Simulation summary

We ran LAK on KScHf2O6 in Amm2, orthorhombic and found that its volume is 13.9 Å³/atom.

We ran vdW-DF2 on ScInAlN3 in C2/m, monoclinic and found that its volume is 11.8 Å³/atom.

When TiMoN2 in P-3m1, trigonal is calculated with PBEsol, the volume is 9.6 Å³/atom.

Measurements on Te (P3121) find a volume of 33.77 Å³/atom (diffraction). We ran PBE+SOC on trigonal Te in P3121 and found that its volume is 35.3 Å³/atom.

We ran PBE on Ni3Tl2Ga in P63/mmc and found that its volume is 15.7 Å³/atom.

When NiPt in R-3m is calculated with PBEsol, the volume is 13.0 Å³/atom.

We ran MACE-MPA-0 (machine-learned potential) on MgZnO2 in R-3m, rhombohedral and found that its volume is 9.9 Å³/atom.

We ran PET-OMat-S (machine-learned potential) on ScGa2AlN4 in P-42m, tetragonal and found that its volume is 12.2 Å³/atom.

We ran PBE on TiVO4 in I-4m2, tetragonal (biaxial ε∥ = -2%, (110) plane) and found that its volume is 11.1 Å³/atom.

In experiments on Na2BeSiO4 (Pca21), the volume is 10.51 Å³/atom (diffraction). We ran PBEsol on Na2BeSiO4 in Pc, monoclinic and found that its volume is 10.8 Å³/atom.

We ran PBEsol on BaAlGe in P-6m2, hexagonal (biaxial ε∥ = +2.25%, (0001) plane) and found that its volume is 28.5 Å³/atom.

When Ti2Ag in I4/mmm, tetragonal is calculated with PBEsol, the volume is 16.5 Å³/atom.

We ran AM05 on RuTiCN in P63mc and found that its volume is 10.0 Å³/atom.

Measurements on Ni3As2O8 (Cmce) find a volume of 10.51 Å³/atom (diffraction). When orthorhombic Ni3As2O8 is calculated with PBE+U, the volume is 10.9 Å³/atom.

When CoCu in R-3m, rhombohedral is calculated with MEAM (force field), the volume is 11.6 Å³/atom.

When unstrained ZnS (10-layer polytype, P63mc) is measured, the volume is 19.76 Å³/atom (diffraction). When 10H-ZnS in P6_3mc, hexagonal (biaxial ε∥ = +0.8%, (10-10) plane) is calculated with PBEsol, the volume is 19.4 Å³/atom.

When NbWS4 in P-6m2, hexagonal (biaxial ε∥ = +0.5%, (0001) plane) is calculated with GFN1-xTB (tight binding), the volume is 16.9 Å³/atom.

We ran LDA on K3PS2Se2 in Fmm2, orthorhombic and found that its volume is 26.5 Å³/atom.

We ran PBE on CdZnSSe in P3m1, trigonal (biaxial ε∥ = -1%, (0001) plane) and found that its volume is 24.3 Å³/atom.

When Ba2ZrTiO6 in P4/mmm, tetragonal (biaxial ε∥ = +3%, (001) plane) is calculated with PET-OMAD-S+D3(BJ) (machine-learned potential), the volume is 14.0 Å³/atom.

When Mo3VS8 in Pmm2, orthorhombic is calculated with PBE+D3(BJ), the volume is 17.0 Å³/atom.

Experiment gives Ta2O5 (Pmmm) a volume of 12.73 Å³/atom (diffraction). When Ta2O5 in Pmmn, orthorhombic is calculated with PBE, the volume is 14.1 Å³/atom.

We ran PBE on MgZn2S2Se in P3m1, trigonal (pressure: 1 GPa) and found that its volume is 21.9 Å³/atom.

When ZrSi4Ge5 in I-4m2, tetragonal is calculated with PBE, the volume is 23.4 Å³/atom.